BaK2S4Th in P2/m, No. 10, Sb substitutional on S (next to 2 Ba, 3 K and 1 Th), site fraction 1/16 | DD-r2SCANH (remark: doubtful) | calculated largest E_g near the Fermi energy: 1.957 eV
BiLaRb2S4 in P2/m, No. 10, Ti substitutional on La, site fraction 1/4 | r2SCAN+rVV10 | calculated largest E_g near the Fermi energy: 1.244 eV | calculated gap between the highest occupied and lowest unoccupied levels: 0.732 eV
cubic Br3CsYb in Pm-3m, No. 221, Cl substitutional on Br, site fraction 1/24 | HSE06 (remark: doubtful: two programs disagree under PBEsol) | calculated largest E_g near the Fermi energy: 2.914 eV | calculated gap between the highest occupied and lowest unoccupied levels: 2.914 eV
Se4Sr5Te in I4/m, No. 87, S substitutional on Se, site fraction 1/16 | HSE06 | calculated largest E_g near the Fermi energy: 2.922 eV | calculated gap between the highest occupied and lowest unoccupied levels: 2.922 eV
Ge4N8SiSn in F-43m, No. 216 | HLE17 | calculated largest E_g near the Fermi energy: 2.426 eV | calculated gap between the highest occupied and lowest unoccupied levels: 2.426 eV
Mg2O4Si in P-3m1, No. 164, Pt substitutional on Mg (site 2 of 2), doped with 25% platinum | BLYP (remark: doubtful) | calculated largest E_g near the Fermi energy: 0.926 eV; vs observed: undoped Mg2O4Si (forsterite, Pnma): band gap = 7.8 eV
RbNaMg2Bi2 in P4mm, Li substituting for Mg, 1 in 8 | MGGAC | calculated largest E_g near the Fermi energy: 1.200 eV | calculated gap between the highest occupied and lowest unoccupied levels: 0.000 eV
Li2BaSiSSe3 in Cm, Cl substituting for S, 1 in 8 | HSE06 | calculated largest E_g near the Fermi energy: 1.518 eV | calculated gap between the highest occupied and lowest unoccupied levels: 1.518 eV | net magnetic moment of the simulation cell (spin only): 1 μ_B | largest local magnetic moment (spin contribution): 0.301 μ_B
InGaAl3Sb5 in P1 | GW (G0W0@r2SCAN) | calculated largest E_g near the Fermi energy: 1.337 eV | calculated gap between the highest occupied and lowest unoccupied levels: 1.337 eV
Ag3AsO4 in R3c, No. 161, Au substitutional on Ag, site fraction 1/12 | HSE06 | calculated largest E_g near the Fermi energy: 1.499 eV | calculated gap between the highest occupied and lowest unoccupied levels: 1.499 eV; vs observed: undoped Ag3AsO4 (P-43n): band gap = 1.6 eV (powder)
GeS2 in I-42d, No. 122, Ni substitutional on Ge, site fraction 1/10 | HSE06 | calculated largest E_g near the Fermi energy: 1.792 eV | calculated gap between the highest occupied and lowest unoccupied levels: 0.971 eV | net magnetic moment of the simulation cell (spin only): 2 μ_B | largest local magnetic moment (spin contribution): 1.063 μ_B; vs observed: undoped GeS2 (amorphous): optical gap = 3.07 eV (298 K, Tauc gap)
Ca2N4SnZr in P2/m, No. 10, In substitutional on Ca (site 2 of 2), site fraction 1/8 | r2SCAN | calculated largest E_g near the Fermi energy: 1.642 eV | calculated gap between the highest occupied and lowest unoccupied levels: 0.000 eV